First-principles data

formula & space group & theory & volume [Å³ per atom] & experiment \\
\hline
Sc16SnSi15O56 & R-3m & r2SCAN & 9.3 & - \\
cubic Bi₂O₃ & I-43d & r2SCAN & 21.9 & Bi2O3 (P-421c): volume 16.91 Å³/atom (diffraction) \\
La6PaO12 & R-3 & r2SCAN & 16.8 & - \\
tetragonal Sn₂Nb₂O₇ & I-42d & r2SCAN & 13.7 & - \\
Ca3(PO4)2 & R-3m & HSEsol & 11.1 & volume 11.42 Å³/atom (diffraction) \\
GaAl3O6 & R3 & r2SCAN & 8.8 & - \\
Ba3As2S6 & R3c & optB86b-vdW & 27.4 & - \\
rhombohedral LaY₂O₄ & R-3m & r2SCAN & 14.7 & - \\